Calculated properties

GGA-PBEsol gives Cs₂FrI₃Br₆ [C2/m, #12] (in the FrCs₂I₃Cl₆ lattice) (remark: without LO-TO splitting) an ω_max(Γ) of 192 cm^-1.

PET-OMat-S (machine-learned potential) gives intermetallic Ta₂IrCo₅ [Amm2, #38] a lowest optical phonon frequency at Γ (imaginary shown as negative) of 84.55 cm^-1.

r²SCAN predicts that AgNb₂B₆ (silver niobium boride) [P6/mmm, #191] has a ρ_calc of 6.899 g cm⁻³, a mean distance to the closest neighbouring atom of 1.999 Å, a unit-cell edge length a of 5.359 Å, a length of lattice vector c of 3.469 Å and a mean distance d_avg of the 12 nearest atoms from the Ag site of 2.502 Å.

HSE predicts that CuYSeTe [R3̄m, #166] (in the LaCuSeTe lattice) has a computed energy gap of 1.53 eV.

r2SCAN+D4+SOC predicts that La₆As₂Se₃S [C2, #5] (in the La₆P₂Se₃S lattice) has a N(E) within ~0.4 eV of E_F of 0.463 states/eV per atom.

Experiment gives unstrained CaAl2O4 (P21/c) a volume of 12.76 Å³/atom (diffraction). SevenNet-0 (machine-learned potential) predicts that monocalcium aluminate (CaAl₂O₄) [P2₁/m, #11] (+0.8% equibiaxial strain in (001)) has a V/N of 10.8 Å^3/atom.

HSE predicts that intermetallic ScZrRu₂ [P4/mmm, #123] has a N(E) within ~0.2 eV of E_F of 0.295 states/eV per atom, an average v_F of 8.156 10⁵ m/s, a Voigt–Reuss–Hill shear modulus of 92.08 GPa, a Young's modulus (Voigt–Reuss–Hill average) of 235.6 GPa, an elastic modulus C11 of 357.9 GPa and an elastic modulus C12 of 94.59 GPa.

GAM gives TiAuAl [P-6m2] a formation enthalpy of -0.22 eV per atom.